| Formula | Space group | Case | Method | Remark | Result | experiment |
|---|---|---|---|---|---|---|
| hcp lanthanum | - | - | PBE | doubtful | mean magnitude of the group velocity on the Fermi surface 2.997 10⁵ m/s | - |
| hexagonal cadmium telluride | - | - | Stillinger-Weber (force field) | - | atomic volume 34.0 Å^3/atom | CdTe (F-43m): volume = 34.01 Å³/atom (diffraction) |
| D022 TaAl3 | I4/mmm | - | PBE | - | atomic volume 16.0 Å^3/atom | volume = 15.75 Å³/atom (293 K, diffraction) |
| LaPd2Ga2 | I4/mmm | - | PBEsol | - | formation enthalpy -0.80 eV per atom | - |
| HfRuPdSi2 | I-4m2 | - | r2SCAN | - | atomic volume 15.3 Å^3/atom | - |
| rhombohedral GaAlN2 | R3m | - | PET-MAD-S 1.6 (machine-learned potential) | - | atomic volume 10.9 Å^3/atom | - |
| CaAl2Si2-type BaMg2As2 | - | - | LDA | - | computed electronic band gap 0.96 eV | - |
| tetragonal CaAl2Se4 | I-4 | - | PET-OMAD-S+D3(BJ) (machine-learned potential) | - | minimum optical phonon frequency ω_min at the Γ point (imaginary modes negative) 83.33 cm⁻¹ | - |
| zinc-blende AlP | F-43m | -1% biaxial strain in the (001) plane | PBEsol | - | ρ 2.367 g cm⁻³; average nearest-neighbor distance ⟨dNN⟩ 2.364 Å; shortest P nearest-neighbour distance 2.364 Å; longest P bond length in the first coordination shell 2.364 Å; relative change in the (001) interplanar spacing 1.025 % | unstrained AlP (cubic, F-43m): density = 2.4 g/cm³ (300 K) |
| rhombohedral zinc silicon nitride (ZnSiN2) | R-3m | biaxially strained by +1.6% in the (0001) plane | PBEsol | - | shear modulus (VRH average) 115.5 GPa; Young's modulus (Voigt–Reuss–Hill average) 296.1 GPa; strain energy 7.646 meV per atom; average of the two in-plane principal stresses (tension taken as positive) 9.454 GPa; Poisson's ratio νH in the Hill approximation 0.282 | - |
| bcc tantalum | - | (001) plane strained biaxially by +1%, remaining dimensions unchanged | PBE | - | ρλ perpendicular to the c-axis 4.421 10⁻¹⁶ Ω m²; ρ × λ parallel to the c axis 4.300 10⁻¹⁶ Ω m²; strain energy 4.492 meV per atom; average of the two in-plane principal stresses (tension taken as positive) 4.025 GPa | - |
| hexagonal HgGaO2 | P6_3/mmc | - | PET-MAD-S 1.6 (machine-learned potential) | without LO-TO splitting | highest-frequency Γ mode without LO–TO splitting 593 cm⁻¹ | - |
| cubic vanadium dihydride (VH2) | Fm-3m | constrained to the NbH2 lattice | PBEsol | - | average nearest-neighbor distance ⟨dNN⟩ 1.955 Å; avg. NN distance at the V site (8 neighbors) 1.955 Å | - |
| zinc blende SiGe | F-43m | biaxially strained by -0.5% in the (001) plane | GLLB-SC | - | computed lowest direct bandgap 2.327 eV | - |
| rhombohedral magnesium germanium nitride (MgGeN2) | R3m | - | PBEsol | - | atomic volume 12.0 Å^3/atom | - |
| tetragonal Mo3Al5 | P4/mmm | - | PW91 | - | N(E) within ~0.2 eV of EF 0.684 states/eV per atom | - |
| beta-LiAl | Fd-3m | at 15 GPa | RPBE | - | mean magnitude of the group velocity on the Fermi surface 5.165 10⁵ m/s | - |
| hexagonal Nb2VN3 | P-6m2 | - | r2SCAN | - | atomic volume 10.1 Å^3/atom | - |
| rock salt calcium selenide | Fm-3m | biaxially strained by +1.2% in the (001) plane | PBEsol | - | atomic volume 25.7 Å^3/atom | - |
| tetragonal ZrVSi2 | P4/mmm | - | r2SCAN | without LO-TO splitting | highest-frequency Γ mode without LO–TO splitting 444 cm⁻¹ | - |
| hexagonal close-packed zinc | - | - | rev-vdW-DF2 | doubtful: it relaxed to a cell whose proportions differ from the given one's by over 8% | atomic volume 15.3 Å^3/atom | volume = 15.21 Å³/atom (diffraction) |
| trigonal barium antimonate (BaSb2O6) | P-31m | constrained to the SrSb2O6 lattice | LDA | - | electron effective mass m* 0.40 mₑ | - |
| HfZrN2 | P4/mmm | on the lattice of HfZrC2 | MACE-MPA-0 (machine-learned potential) | - | minimum optical phonon frequency ω_min at the Γ point (imaginary modes negative) 87.84 cm⁻¹ | - |
| cubic magnesium silicide | - | - | PBEsol | - | Poisson's ratio νH in the Hill approximation 0.187; isotropic aggregate VP 7.595 km s⁻¹; vt (polycrystal) 4.711 km s⁻¹; θD^el 559.9 K | Poisson's ratio = 0.18, Debye temperature = 570 K (from elastic constants, resonant ultrasound) |